Simulation summary

[r2SCAN+U] Fe2O5P (I4_1/amd): cell volume per atom = 11 Å^3/atom [measured: Fe2O5P (C2/c): volume = 11.10 Å³/atom (diffraction)]
[r2SCAN+rVV10] o′-P2O5 (Pnma): cell volume per atom = 12 Å^3/atom [measured: volume = 11.69 Å³/atom (diffraction)]
[r2SCAN] Mn3Si (I4/mmm): cell volume per atom = 12 Å^3/atom [measured: Mn3Si (Fm-3m): volume = 11.67 Å³/atom (diffraction)]
[r2SCAN+U] TaTiO4 (P-42_1m): cell volume per atom = 11 Å^3/atom
[r2SCAN] Sc2TiO5 (Cm): cell volume per atom = 13 Å^3/atom
[r2SCAN] Ta2OsThO3 (Cmme): cell volume per atom = 15 Å^3/atom
[HSE06] NiCdMg3Ca2S7 (R3m): cell volume per atom = 19 Å^3/atom
[r2SCAN] orthorhombic BeSiN2 (Pna21): cell volume per atom = 8 Å^3/atom [measured: volume = 8.36 Å³/atom (diffraction)]
[r2SCAN+rVV10] Sn3Al2N4 (P3m1): cell volume per atom = 17 Å^3/atom
[r2SCAN] MnTbSi (P4/nmm): cell volume per atom = 19 Å^3/atom [measured: volume = 19.09 Å³/atom (diffraction)]
[r2SCAN] SnGe2 (C2/m): cell volume per atom = 27 Å^3/atom
[r2SCAN] WGa3N5 (Pca2_1): cell volume per atom = 11 Å^3/atom